rVV10 predicts that trigonal ordered MoS0.25Te1.75 in P3m1 (uniaxially strained by -3% along [0001]) has a cell volume per atom of 24.8 A^3/atom. r²SCAN gives Sr2Co3O5 in Immm (remark: doubtful: the cell isn't fully relaxed) a cell volume per atom of 12.4 A^3/atom. GGA-PBEsol gives orthorhombic Ir2GeSb in Pmc21 a cell volume per atom of 17.2 A^3/atom. r²SCAN gives tetragonal BaCuCrAs2 (barium copper chromium arsenide) in I-4m2 a cell volume per atom of 22.1 A^3/atom. PET-OMat-S (machine-learned potential) predicts that monoclinic NaAgGe2H6 in Pm has a cell volume per atom of 15.2 A^3/atom. r2SCAN+D3(BJ) predicts that trigonal MgGa2SnO6 (magnesium gallium tin oxide) in P-3m1 has a cell volume per atom of 11.5 A^3/atom. In the lab, CsIO3 (R3m) shows a volume of 20.37 Å³/atom (296 K, diffraction). GGA-PBEsol predicts that orthorhombic caesium iodate in Pmn21 has a cell volume per atom of 19.7 A^3/atom. r²SCAN gives CsTaF6 in Fm-3m a cell volume per atom of 29.9 A^3/atom. LDA gives monoclinic W2ReS5Te in Cm a cell volume per atom of 18.4 A^3/atom. r2SCANh gives monoclinic In2PbBr2I2 in C2/m a cell volume per atom of 39.2 A^3/atom. r²SCAN predicts that tetragonal ordered Sr0.5Ca0.5O in I41/amd has a cell volume per atom of 15.6 A^3/atom. PET-OMAD-S (machine-learned potential) predicts that orthorhombic AgPS in Pnma ((001) plane strained biaxially by +1.2%) has a cell volume per atom of 20.2 A^3/atom. PET-MAD-S 1.6 (machine-learned potential) predicts that tetragonal CuPt4 intermetallic in I4/m ((001) plane strained biaxially by +1.6%) has a cell volume per atom of 14.8 A^3/atom. HISS+SOC predicts that monoclinic Hf2SnTe3H6 in Cm has a cell volume per atom of 14.7 A^3/atom. rSCAN gives tetragonal BaPtAl6 intermetallic in P4/mmm a cell volume per atom of 20.7 A^3/atom. HSE predicts that tetragonal Ga3B4P7 in I-4m2 has a cell volume per atom of 15.0 A^3/atom. PET-OMAD-S (machine-learned potential) predicts that chalcopyrite BeSiAs2 has a cell volume per atom of 18.8 A^3/atom. PET-MAD-S 1.6 (machine-learned potential) gives tetragonal ordered K0.5Na0.5LiS in P4mm a cell volume per atom of 20.0 A^3/atom. LDA predicts that Al4Te3SeAt4 in P1 has a cell volume per atom of 34.8 A^3/atom. MACE-MPA-0+D3(BJ) (machine-learned potential) predicts that rhombohedral Ca2LaNbO6 (calcium lanthanum niobium oxide) in R-3 has a cell volume per atom of 14.5 A^3/atom. GFN1-xTB (tight binding) gives GaAl6P4As3 in R3m a cell volume per atom of 21.6 A^3/atom. PET-OMat-S (machine-learned potential) gives tetragonal TaAgAl intermetallic in I4mm a cell volume per atom of 17.0 A^3/atom. r²SCAN predicts that cubic BaLa2S4 (barium lanthanum sulfide) in Fd-3m has a cell volume per atom of 33.8 A^3/atom. r²SCAN gives NiPtAu8 in P4/m a cell volume per atom of 16.6 A^3/atom. r2SCAN+SOC predicts that TiZn in P4/mmm has a cell volume per atom of 15.2 A^3/atom. r2SCAN+rVV10 predicts that orthorhombic Ni2PdSe4 (nickel palladium selenide) in Cmmm has a cell volume per atom of 17.7 A^3/atom. r2SCAN+rVV10 gives WNbS2Te2 in Cm a cell volume per atom of 22.6 A^3/atom. GGA-PBEsol predicts that orthorhombic ordered Cs0.5K0.25Rb0.25AuSe in Imm2 (uniaxially strained by -1% along [100]) has a cell volume per atom of 32.9 A^3/atom. As measured, unstrained BeSiN2 (Pna21) has a volume of 8.36 Å³/atom (diffraction). PET-OMat-S (machine-learned potential) predicts that orthorhombic BeSiN2 in Pna21 (-0.8% biaxial strain in the (001) plane) has a cell volume per atom of 8.4 A^3/atom. PET-MAD-S 1.6 (machine-learned potential) predicts that rock-salt magnesium selenide has a cell volume per atom of 20.5 A^3/atom. vdW-DF2 predicts that hexagonal Sc4B2SbTe in P-6m2 has a cell volume per atom of 21.0 A^3/atom. r2SCAN+D3(BJ) predicts that ZrS2 in R-3m has a cell volume per atom of 23.0 A^3/atom.